Q: What does LDA give for Pd₃Te₈ [R-3] (at 8 GPa)?
A: The density of states within about 0.4 eV of the Fermi energy is 0.475 states/eV per atom.

Q: What does rev-vdW-DF2 give for W3MoSe4Te4 [Cm] (+2% uniaxial strain along [100])?
A: The total energy per atom referenced to zero strain is 0.942 meV atom⁻¹ and the σ (uniaxial, tension positive) is 0.684 GPa.

Task: estimate the PBEsol result for ordered Sn₀.₂₅Si₀.₂₅Ge₀.₅ [Pmm2].
Answer: Hill-averaged shear modulus GH 39.69 GPa, E_Hill 98.46 GPa, ν (Hill average) 0.240, Vickers hardness (empirical model) 5.993 GPa, longitudinal acoustic velocity (polycrystalline average) 4.875 km/s and transverse acoustic velocity vT in polycrystalline form 2.850 km/s

Task: estimate the TM result for MgHfYAg [P4mm].
Answer: density of states within about 0.2 eV of the Fermi energy 1.091 states/eV per atom and mean Fermi velocity ⟨vF⟩ 2.659 10⁵ m/s

Task: estimate the EAM (force field) result for Pd₂CoMo [P4/mmm].
Answer: C44 72.18 GPa, ν (Hill average) 0.401, longitudinal acoustic velocity (polycrystalline average) 4.548 km/s, transverse acoustic velocity vT in polycrystalline form 1.851 km/s and θD from the mean sound velocity 255.8 K

Q: What does PBEsol give for InAlPBi [P3m1]?
A: The heat of formation is -0.1 eV atom⁻¹.

Task: estimate the PET-MAD-S 1.6 (machine-learned potential) result for Ag₂AuPt [R-3m].
Answer: softest optical mode frequency at q = 0 (negative if unstable) 34.84 1/cm

Task: estimate the PBEsol+SOC result for Fe₅Si [P-3m1] (-1% biaxial strain parallel to (0001)).
Answer: calculated energy gap 0.0 eV

Q: What does MACE-MPA-0 (machine-learned potential) give for PbPt₅Ge [P4/mmm]?
A: The Hill-averaged shear modulus GH is 43.13 GPa, the E_Hill is 119.9 GPa, the C11 is 235.8 GPa, the C12 is 170.9 GPa, the C13 is 148.8 GPa and the C33 is 229.2 GPa.

Q: What does PBEsol give for AlAuB4 [P6/mmm]?
A: The density of states within about 0.2 eV of the Fermi energy is 0.141 states/eV per atom.

Task: estimate the r2SCAN+D3(BJ)-ATM result for C₆H₁₆B₂Cl₄N₂ [P-1].
Answer: directionally averaged hole effective mass (harmonic mean) 3.377 m0

Q: What does WC give for AlYB₂O₆ [R-3]?
A: The V/N is 10 Å³ per atom.

Q: What does GW (G0W0 from r2SCAN) give for ordered ZnSe₀.₂Te₀.₈ [I-4] (in the unit cell of Zn₅STe₄)?
A: The threshold energy for strong absorption (10 per micrometer) is 3.562 eV, the spectral reflectance at 589 nm is 22.98 %, the n(589 nm) is 2.842, the extinction coefficient κ (λ = 589 nm) is 0.000, the n(193 nm) is 1.958 and the extinction coefficient κ (λ = 193 nm) is 2.503.

Task: estimate the HSE06 result for Y₄Ba₃O₉ [R3] (+2% biaxial strain parallel to (10-10)).
Answer: calculated energy gap 4.9 eV
In experiments on unstrained Y4Ba3O9 (R3), the band gap is 5.59 eV (powder, diffuse reflectance).

Task: estimate the SevenNet-0 (machine-learned potential) result for Y₃C₂ [R-3m] (+1.6% biaxial strain parallel to (11-20)).
Answer: V/N 21 Å³ per atom

Q: What does HSE12 give for CuAu₂SbS₄ [I-42m]?
A: The calculated energy gap is 0.0 eV.